C24H12F6 (P-1): calculated and measured properties

### Volume
| source | value | notes |
|---|---|---|
| rVV10 | 10.16 Å³/atom | calculated |
| measured | 11.04 Å³/atom | 293 K, diffraction |